We ran HSE06 on the (101) surface of Ir2PdGa3 (P4/mmm) (14.0 Å film) and found that its theoretical band gap is 0.00 eV.
We ran HSE06 on a neutral Hf vacancy in orthorhombic Ta3HfSi2 (Fmm2) (36-atom cell) and found that its electronic DOS in a window of about ±0.4 eV centered on the Fermi energy is 0.440 states/eV per atom.
We ran r2SCAN on the (0 0 1) surface of sanguite (CuKCl3) (8.6 Å film) (remark: not the ground state) and found that its theoretical band gap is 0.69 eV.
When monoclinic ZnCd3S3Se (0 1 0) (Cm) (4.1 Å film) is calculated with r²SCAN+D3(BJ), the theoretical smallest direct gap is 2.839 eV.
We ran PET-OMat-S (machine-learned potential) on the neutral B interstitial in monoclinic Cr2NbSe6 (C2/m) (27-atom cell, from the pure elements) (remark: doubtful: it includes the strain energy of another functional's geometry) and found that its E_f is 1.02 eV.
When a slab cut parallel to the (100) plane of Cu5Pd7 (about 7 Å thick ({10-10} on the underlying hexagonal axes)) is calculated with LDA, the electronic DOS in a window of about ±0.2 eV centered on the Fermi energy is 1.479 states/eV per atom.
We ran PET-MAD-S 1.6 (machine-learned potential) on trigonal La2BaSe3 (10-10) (P-3m1) (15.0 Å film) and found that its surface energy per unit area is 1.13 J m-2.
When tetragonal SnZnCu2S4 (I-4) is calculated with PBE0-1/3, the theoretical largest energy gap near the Fermi level is 2.614 eV and the theoretical HOMO-LUMO energy gap ΔE_HL is 2.614 eV.
We ran BLYP on a Sb substitutional on Sn (next to 1 Ge and 3 Sn) in hexagonal ordered Sn0.5Ge0.25Si0.25 (P63mc) (1 in 16) and found that its electronic DOS in a window of about ±0.4 eV centered on the Fermi energy is 0.248 states/eV per atom.
When trigonal Bi2Zn2Ba (P-3m1) is calculated with PET-OMat-S (machine-learned potential), the modulus of rigidity (Hill average) is 10.65 GPa, the E_Hill is 28.78 GPa, the single-crystal elastic constant C11 is 56.37 GPa, the single-crystal elastic constant C12 is 16.41 GPa, the single-crystal elastic constant C13 is 24.53 GPa and the single-crystal elastic constant C33 is 47.06 GPa.
When hexagonal CuSrGe (11-20) (P63/mmc) (6.2 Å film) is calculated with r2SCAN, the work function Φ is 3.16 eV.
When Sn3GeSi2 (Cm) is calculated with AM05, the electronic DOS in a window of about ±0.4 eV centered on the Fermi energy is 0.086 states/eV per atom.
When SmRh6Ge4 (P-6m2) is calculated with PBEsol, the electronic DOS in a window of about ±0.4 eV centered on the Fermi energy is 1.036 states/eV per atom and the spin polarisation of the electronic states near the Fermi level is 60.08 %.
Experiment gives CuAsS (Pnma) a formation enthalpy of -64.3 kJ/mol (at 298 K, by electromotive force measurements). We ran r2SCAN on lautite (CuAsS) (remark: doubtful: it includes the strain energy of another functional's geometry) and found that its formation enthalpy is -0.25 eV per atom.
When Pd substituting for Pt (next to 12 Pt) in Pt7Cu (Fm-3m) (1 in 28) is calculated with PBEsol, the ΔE_sub is 0.01 eV.
When a neutral Fe-on-P antisite defect in hexagonal Fe3W2P (P63/mmc) (36-atom cell) is calculated with PBEsol, the electronic DOS in a window of about ±0.4 eV centered on the Fermi energy is 1.222 states/eV per atom, the spin polarisation of the electronic states near the Fermi level is -19.89 %, the net spin magnetic moment per cell is 13.14 μB and the maximum local spin moment is 0.788 μB.